According to Boltzmann equation in PBEsol, wurtzite CdS (temperature: 300) has a mean lattice thermal conductivity at 300 K by the Boltzmann equation in PBEsol of 12.66 W/(m K), a lattice thermal conductivity in its worst direction at 300 K by the Boltzmann equation in PBEsol of 12.27 W/(m K), a ratio of the best direction's lattice thermal conductivity to the worst's at 300 K by the Boltzmann equation in PBEsol of 1.09, a mean width of the phonons, as a share of their frequency, at 300 K by the Boltzmann equation in PBEsol of 0.78 % and a share of the lattice thermal conductivity that is tunnelling between modes at 300 K by the Boltzmann equation in PBEsol of 0.34 %. In experiments on it, the thermal conductivity is 20 W/(m K) (283 K, handbook value).
According to Boltzmann equation in PBEsol, NdBiO3 (R3c) (temperature: 300) has a mean lattice thermal conductivity at 300 K by the Boltzmann equation in PBEsol of 2.83 W/(m K), a lattice thermal conductivity in its worst direction at 300 K by the Boltzmann equation in PBEsol of 2.61 W/(m K), a ratio of the best direction's lattice thermal conductivity to the worst's at 300 K by the Boltzmann equation in PBEsol of 1.13, a mean width of the phonons, as a share of their frequency, at 300 K by the Boltzmann equation in PBEsol of 4.93 % and a share of the lattice thermal conductivity that is tunnelling between modes at 300 K by the Boltzmann equation in PBEsol of 15.69 %.
According to Boltzmann equation in PBEsol, Ag2BeSiTe4 (I-4) (temperature: 300) has a mean lattice thermal conductivity at 300 K by the Boltzmann equation in PBEsol of 2.18 W/(m K), a lattice thermal conductivity in its worst direction at 300 K by the Boltzmann equation in PBEsol of 1.91 W/(m K), a ratio of the best direction's lattice thermal conductivity to the worst's at 300 K by the Boltzmann equation in PBEsol of 1.21, a mean width of the phonons, as a share of their frequency, at 300 K by the Boltzmann equation in PBEsol of 2.01 % and a share of the lattice thermal conductivity that is tunnelling between modes at 300 K by the Boltzmann equation in PBEsol of 3.35 %.
At the Boltzmann equation in PBEsol level, Ag2HgSiTe4 (I-4) (temperature: 300) shows a mean lattice thermal conductivity at 300 K by the Boltzmann equation in PBEsol of 0.74 W/(m K), a lattice thermal conductivity in its worst direction at 300 K by the Boltzmann equation in PBEsol of 0.69 W/(m K), a ratio of the best direction's lattice thermal conductivity to the worst's at 300 K by the Boltzmann equation in PBEsol of 1.11, a mean width of the phonons, as a share of their frequency, at 300 K by the Boltzmann equation in PBEsol of 5.22 % and a share of the lattice thermal conductivity that is tunnelling between modes at 300 K by the Boltzmann equation in PBEsol of 11.59 %.
At the Boltzmann equation in PBEsol level, the magnesium zinc oxide Mg4ZnO5 (C2/m, #12) (temperature: 300) shows a mean lattice thermal conductivity at 300 K by the Boltzmann equation in PBEsol of 14.11 W/(m K), a lattice thermal conductivity in its worst direction at 300 K by the Boltzmann equation in PBEsol of 9.85 W/(m K), a ratio of the best direction's lattice thermal conductivity to the worst's at 300 K by the Boltzmann equation in PBEsol of 1.86, a mean width of the phonons, as a share of their frequency, at 300 K by the Boltzmann equation in PBEsol of 1.58 % and a share of the lattice thermal conductivity that is tunnelling between modes at 300 K by the Boltzmann equation in PBEsol of 5.35 %.
At the Boltzmann equation in PBEsol level, ilmenite-type ZnSnO3 (temperature: 300) shows a mean lattice thermal conductivity at 300 K by the Boltzmann equation in PBEsol of 6.24 W/(m K), a lattice thermal conductivity in its worst direction at 300 K by the Boltzmann equation in PBEsol of 5.35 W/(m K), a ratio of the best direction's lattice thermal conductivity to the worst's at 300 K by the Boltzmann equation in PBEsol of 1.25, a mean width of the phonons, as a share of their frequency, at 300 K by the Boltzmann equation in PBEsol of 2.50 % and a share of the lattice thermal conductivity that is tunnelling between modes at 300 K by the Boltzmann equation in PBEsol of 5.00 %.
According to Boltzmann equation in PBEsol, the yttrium chromium boride YCrB4 (Pbam, #55) (temperature: 300) (remark: without scattering by spins) has a mean lattice thermal conductivity at 300 K by the Boltzmann equation in PBEsol of 57.04 W/(m K), a lattice thermal conductivity in its worst direction at 300 K by the Boltzmann equation in PBEsol of 53.94 W/(m K) and a ratio of the best direction's lattice thermal conductivity to the worst's at 300 K by the Boltzmann equation in PBEsol of 1.10.
At the Boltzmann equation in PBEsol level, chalcopyrite CuGaTe2 (I-42d, #122) (temperature: 300) shows a mean lattice thermal conductivity at 300 K by the Boltzmann equation in PBEsol of 12.87 W/(m K), a lattice thermal conductivity in its worst direction at 300 K by the Boltzmann equation in PBEsol of 12.84 W/(m K), a ratio of the best direction's lattice thermal conductivity to the worst's at 300 K by the Boltzmann equation in PBEsol of 1.00, a mean width of the phonons, as a share of their frequency, at 300 K by the Boltzmann equation in PBEsol of 1.03 % and a share of the lattice thermal conductivity that is tunnelling between modes at 300 K by the Boltzmann equation in PBEsol of 1.41 %. In the lab, it shows a thermal conductivity of 6.7 W/(m K) (300 K, less the electrons' part, lattice part).
At the Boltzmann equation in PBEsol level, chalcopyrite MgGeP2 (temperature: 300) shows a mean lattice thermal conductivity at 300 K by the Boltzmann equation in PBEsol of 16.35 W/(m K), a lattice thermal conductivity in its worst direction at 300 K by the Boltzmann equation in PBEsol of 15.72 W/(m K), a ratio of the best direction's lattice thermal conductivity to the worst's at 300 K by the Boltzmann equation in PBEsol of 1.12, a mean width of the phonons, as a share of their frequency, at 300 K by the Boltzmann equation in PBEsol of 0.94 % and a share of the lattice thermal conductivity that is tunnelling between modes at 300 K by the Boltzmann equation in PBEsol of 1.28 %.
According to Boltzmann equation in PBEsol, chalcopyrite-type ZnGeP2 (temperature: 300) has a mean lattice thermal conductivity at 300 K by the Boltzmann equation in PBEsol of 40.72 W/(m K), a lattice thermal conductivity in its worst direction at 300 K by the Boltzmann equation in PBEsol of 40.67 W/(m K), a ratio of the best direction's lattice thermal conductivity to the worst's at 300 K by the Boltzmann equation in PBEsol of 1.00, a mean width of the phonons, as a share of their frequency, at 300 K by the Boltzmann equation in PBEsol of 0.59 % and a share of the lattice thermal conductivity that is tunnelling between modes at 300 K by the Boltzmann equation in PBEsol of 0.56 %. Experiment gives it a thermal conductivity of 36 W/(m K) (chalcopyrite, single crystal).
At the Boltzmann equation in PBEsol level, HgCdS2 (P3m1) (temperature: 300, grain: 20) shows a mean lattice thermal conductivity at 300 K by the Boltzmann equation in PBEsol of 2.53 W/(m K), a lattice thermal conductivity in its worst direction at 300 K by the Boltzmann equation in PBEsol of 2.04 W/(m K), a ratio of the best direction's lattice thermal conductivity to the worst's at 300 K by the Boltzmann equation in PBEsol of 1.36, a mean width of the phonons, as a share of their frequency, at 300 K by the Boltzmann equation in PBEsol of 3.10 %, a share of the lattice thermal conductivity that is tunnelling between modes at 300 K by the Boltzmann equation in PBEsol of 3.00 % and a mean lattice thermal conductivity in grains of 20 nm at 300 K by the Boltzmann equation in PBEsol of 1.19 W/(m K).
According to Boltzmann equation in PBEsol, rock-salt PbSe (Fm-3m) (temperature: 300) has a mean lattice thermal conductivity at 300 K by the Boltzmann equation in PBEsol of 1.90 W/(m K), a lattice thermal conductivity in its worst direction at 300 K by the Boltzmann equation in PBEsol of 1.90 W/(m K), a ratio of the best direction's lattice thermal conductivity to the worst's at 300 K by the Boltzmann equation in PBEsol of 1.00, a mean width of the phonons, as a share of their frequency, at 300 K by the Boltzmann equation in PBEsol of 7.44 % and a share of the lattice thermal conductivity that is tunnelling between modes at 300 K by the Boltzmann equation in PBEsol of 5.46 %. In the lab, it shows a thermal conductivity of 1.7 W/(m K) (cubic, single crystal, 300 K).
According to Boltzmann equation in PBEsol, the zinc palladium fluoride ZnPdF6 (R-3, #148) (temperature: 300) has a mean lattice thermal conductivity at 300 K by the Boltzmann equation in PBEsol of 6.08 W/(m K), a lattice thermal conductivity in its worst direction at 300 K by the Boltzmann equation in PBEsol of 5.36 W/(m K), a ratio of the best direction's lattice thermal conductivity to the worst's at 300 K by the Boltzmann equation in PBEsol of 1.41, a mean width of the phonons, as a share of their frequency, at 300 K by the Boltzmann equation in PBEsol of 3.20 % and a share of the lattice thermal conductivity that is tunnelling between modes at 300 K by the Boltzmann equation in PBEsol of 5.00 %.
According to Boltzmann equation in PBEsol, chalcopyrite MgSiAs2 (temperature: 300) has a mean lattice thermal conductivity at 300 K by the Boltzmann equation in PBEsol of 11.45 W/(m K), a lattice thermal conductivity in its worst direction at 300 K by the Boltzmann equation in PBEsol of 10.83 W/(m K), a ratio of the best direction's lattice thermal conductivity to the worst's at 300 K by the Boltzmann equation in PBEsol of 1.09, a mean width of the phonons, as a share of their frequency, at 300 K by the Boltzmann equation in PBEsol of 0.71 % and a share of the lattice thermal conductivity that is tunnelling between modes at 300 K by the Boltzmann equation in PBEsol of 1.12 %.
According to Boltzmann equation in PBEsol, the rubidium mercury tin telluride Rb2HgSnTe4 (I-42m, #121) (temperature: 300) has a mean lattice thermal conductivity at 300 K by the Boltzmann equation in PBEsol of 0.55 W/(m K), a lattice thermal conductivity in its worst direction at 300 K by the Boltzmann equation in PBEsol of 0.41 W/(m K), a ratio of the best direction's lattice thermal conductivity to the worst's at 300 K by the Boltzmann equation in PBEsol of 2.02, a mean width of the phonons, as a share of their frequency, at 300 K by the Boltzmann equation in PBEsol of 4.75 % and a share of the lattice thermal conductivity that is tunnelling between modes at 300 K by the Boltzmann equation in PBEsol of 14.53 %.
At the Boltzmann equation in PBEsol level, γ-Ca2GeO4 (temperature: 300) shows a mean lattice thermal conductivity at 300 K by the Boltzmann equation in PBEsol of 6.23 W/(m K), a lattice thermal conductivity in its worst direction at 300 K by the Boltzmann equation in PBEsol of 4.57 W/(m K), a ratio of the best direction's lattice thermal conductivity to the worst's at 300 K by the Boltzmann equation in PBEsol of 1.56, a mean width of the phonons, as a share of their frequency, at 300 K by the Boltzmann equation in PBEsol of 1.76 % and a share of the lattice thermal conductivity that is tunnelling between modes at 300 K by the Boltzmann equation in PBEsol of 6.15 %. Experimentally, Ca2GeO4 (cunyite, Pnma) has a thermal conductivity of 0.03 W/(cm K) (298 K, Cr4+-doped laser crystal).
According to Boltzmann equation in PBEsol, ilmenite MgSnO3 (temperature: 300, grain: 20) has a mean lattice thermal conductivity at 300 K by the Boltzmann equation in PBEsol of 12.42 W/(m K), a lattice thermal conductivity in its worst direction at 300 K by the Boltzmann equation in PBEsol of 11.81 W/(m K), a ratio of the best direction's lattice thermal conductivity to the worst's at 300 K by the Boltzmann equation in PBEsol of 1.08, a mean width of the phonons, as a share of their frequency, at 300 K by the Boltzmann equation in PBEsol of 1.40 %, a share of the lattice thermal conductivity that is tunnelling between modes at 300 K by the Boltzmann equation in PBEsol of 2.00 % and a mean lattice thermal conductivity in grains of 20 nm at 300 K by the Boltzmann equation in PBEsol of 3.78 W/(m K). In experiments on MgSnO3 (phase not stated), the thermal conductivity is 0.0808 W/(cm K) (321.7 K, bulk density 5.18 g/cm3, water absorption 0.26%).
At the Boltzmann equation in PBEsol level, β-Ga2O3 (C2/m, #12) (temperature: 300) shows a mean lattice thermal conductivity at 300 K by the Boltzmann equation in PBEsol of 16.20 W/(m K), a lattice thermal conductivity in its worst direction at 300 K by the Boltzmann equation in PBEsol of 12.29 W/(m K), a ratio of the best direction's lattice thermal conductivity to the worst's at 300 K by the Boltzmann equation in PBEsol of 1.70, a mean width of the phonons, as a share of their frequency, at 300 K by the Boltzmann equation in PBEsol of 1.38 % and a share of the lattice thermal conductivity that is tunnelling between modes at 300 K by the Boltzmann equation in PBEsol of 1.90 %. As measured, it has a thermal conductivity of 21 W/(m K) (β).
According to Boltzmann equation in PBEsol, GaGeO3 (P-31m, #162) (temperature: 300) has a mean lattice thermal conductivity at 300 K by the Boltzmann equation in PBEsol of 23.72 W/(m K), a lattice thermal conductivity in its worst direction at 300 K by the Boltzmann equation in PBEsol of 17.71 W/(m K), a ratio of the best direction's lattice thermal conductivity to the worst's at 300 K by the Boltzmann equation in PBEsol of 1.51, a mean width of the phonons, as a share of their frequency, at 300 K by the Boltzmann equation in PBEsol of 1.40 % and a share of the lattice thermal conductivity that is tunnelling between modes at 300 K by the Boltzmann equation in PBEsol of 1.74 %.
According to Boltzmann equation in PBEsol, zircon-type LuAsO4 (temperature: 300) has a mean lattice thermal conductivity at 300 K by the Boltzmann equation in PBEsol of 9.51 W/(m K), a lattice thermal conductivity in its worst direction at 300 K by the Boltzmann equation in PBEsol of 8.70 W/(m K), a ratio of the best direction's lattice thermal conductivity to the worst's at 300 K by the Boltzmann equation in PBEsol of 1.28, a mean width of the phonons, as a share of their frequency, at 300 K by the Boltzmann equation in PBEsol of 1.56 % and a share of the lattice thermal conductivity that is tunnelling between modes at 300 K by the Boltzmann equation in PBEsol of 3.15 %.